[DFT-LDA] AlB2Mn2 MAB phase, +1% strain applied along the [100] axis: net magnetic moment = 0.11 μB per atom
[DFT (PBEsol)] AlCr2Fe (space group No. 47), +2.4% (001) biaxial strain (remark: doubtful): lowest optical phonon at the zone centre (negative if imaginary) = 144.7 cm⁻¹
[hybrid DFT (HSE06)] Li2NaS6Se3 (space group No. 44): formation energy = -0.40 eV per atom
[SevenNet-0 (machine-learned potential)] Ca2LaNbO6 (space group No. 12): volume = 14.7 Å³ per atom
[rSCAN] Au4Pt (space group No. 87): calculated band gap = 0.00 eV
[hybrid DFT (HSE06)] AlInNa2Se4 (space group No. 82), in the unit cell of Ag2InAlSe4: calculated smallest direct gap = 3.356 eV
[hybrid DFT (HSE06)] Al2BaSe4 (space group No. 87) (remark: doubtful: it includes the strain energy of another functional's geometry): formation energy = -1.44 eV per atom
[AM05] Cd3Mg2S3Se2 (space group No. 8): mean electron effective mass = 0.17 electron masses
[DFT (PBEsol)] AsGaS4 (space group No. 82), P = 3 GPa: volume = 20.6 Å³ per atom
[hybrid DFT (HSE06)] Cu2Te (space group No. 96) (remark: doubtful: it relaxed to a cell whose proportions differ from the given one's by over 8%): volume = 20.2 Å³ per atom
[rVV10] MoSe8W3 (space group No. 187), +2.4% biaxial strain in (0001), no Poisson relaxation: energy relative to the unstrained cell = 15.38 meV/atom, mean in-plane stress, positive in tension = 4.572 GPa
[DFT (PBEsol)] Au2CuTi (space group No. 123): density of states within about 0.2 eV of the Fermi level = 0.629 states/eV per atom, mean Fermi velocity = 4.440 10⁵ m/s, spin polarisation near the Fermi level = 1.84 %, shear modulus (Hill average) = 33.48 GPa, Young's modulus (Hill average) = 93.79 GPa, elastic constant C11 = 169.6 GPa
[DFT (PBEsol)] Ga3Ge2O14SbSr3 (space group No. 150), +3% biaxial strain in (0001), no Poisson relaxation: lowest optical phonon at the zone centre (negative if imaginary) = 30.60 cm⁻¹, mean electronic relative permittivity = 3.526, long-wavelength refractive index (mean over directions) = 1.878, birefringence (extraordinary less ordinary index) = 0.012
[DFT (PBEsol)] Al3As2BP2 (space group No. 25) (remark: without LO-TO splitting): highest zone-center phonon frequency = 599 cm⁻¹
[HISS] Cu2GeSe3 (space group No. 9): calculated smallest direct gap = 1.131 eV [observed: band gap = 0.81 eV (300 K, optical absorption edge)]
[DFT (PBEsol)] AsIn4P3 (space group No. 166): bulk modulus = 81 GPa